Compound & Space group & Case & Functional & Remark & Result & measured \\
\hline
Li2PdBr6 & P-31m & sheet, 3 layers & DFT-LDA & - & EA 5.87 eV & - \\
BaLa$_{2}$Pt(11$\bar{2}$0) surface & R$\bar{3}$m & d$_{slab}$ = 10.6 Å & PET-MAD-S 1.6 (machine-learned potential) & - & surface energy per unit area 0.75 J/m^2 & - \\
WMoS4 & Cmm2 & sheet, 4 layers & BEEF-vdW & - & ionization energy 5.59 eV & - \\
Ti2Mo3Si4 & P21/c & Bi substituting for Si (next to 4 Mo, 1 Si and 4 Ti), 1 in 16 & r²SCAN & - & average DOS within approximately ±0.4 eV of the Fermi level 0.670 states/eV per atom & - \\
Ta$_{8}$Ag & I4/mmm & - & r²SCAN & - & lattice parameter a 9.697 Å; c-axis lattice parameter 3.437 Å; density ρ 15.99 g/cm3; mean NN distance 2.835 Å; minimum interatomic distance 2.803 Å & - \\
Sb2AsSe2 & C2/m & - & vdW-DF2 & doubtful: it includes the strain energy of another functional's geometry & heat of formation -0.06 eV atom⁻¹ & - \\
XA-type Fe$_{2}$CoSi & - & nickel-on-cobalt substitution (Ni$_{Co}$), on 1 of 8 sublattice sites & SevenNet-l3i5 (machine-learned potential) & - & substitutional energy 0.21 eV & - \\
β-GaN & - & nickel-on-gallium substitution (Ni$_{Ga}$), on 1 of 16 sublattice sites & DFT-LDA & - & calculated largest energy gap near the Fermi level 0.589 eV; calculated gap between the highest occupied and lowest unoccupied levels 0.589 eV & undoped GaN (F-43m): band gap 3.28 eV \\
RaZnPF & P4/nmm & - & GGA-PBEsol & - & Voigt–Reuss–Hill shear modulus 31.62 GPa; polycrystalline Young's modulus (Hill) 80.40 GPa; elastic tensor component C$_{11}$ 107.6 GPa; elastic tensor component C$_{12}$ 30.14 GPa & - \\
SrAs & P$\bar{6}$m2 & neutral strontium vacancy (V$_{Sr}$) (site 2 of 2), 32-atom simulation cell, As-rich chemical potentials & DFT-LDA & doubtful: it includes the strain energy of another functional's geometry & formation enthalpy 2.43 eV & - \\
Ag$_2$BeS$_4$Sn & #121 & - & GGA-PBEsol & - & compression modulus 70 GPa & - \\
Sc4Rh2AuCu & R-3m & (10-10) surface, 6.6 Å film & rev-vdW-DF2 & - & average DOS within approximately ±0.2 eV of the Fermi level 0.754 states/eV per atom & - \\
Ca$_{3}$Ir$_{2}$Ge$_{4}$ & C2/m & iron-on-iridium substitution (Fe$_{Ir}$), on 1 of 8 sublattice sites & HSE12 & - & average DOS within approximately ±0.4 eV of the Fermi level 0.299 states/eV per atom; spin polarization near the Fermi level 2.06 % & - \\
CaSnGeP$_{2}$ & R3m & - & rev-vdW-DF2 & - & mean atomic volume 22.7 Å³/atom & - \\
CuMoO4-III & P-1 & - & HSE & not the ground state & calculated largest energy gap near the Fermi level 2.568 eV; calculated gap between the highest occupied and lowest unoccupied levels 2.568 eV; maximum atom-resolved spin moment 0.771 μ_B & - \\
Ti$_{2}$RuNi$_{2}$Al$_{5}$(110) surface & P4/mmm & d$_{slab}$ = 8.2 Å & HSE & - & calculated band gap E$_{g}$ 0.00 eV & - \\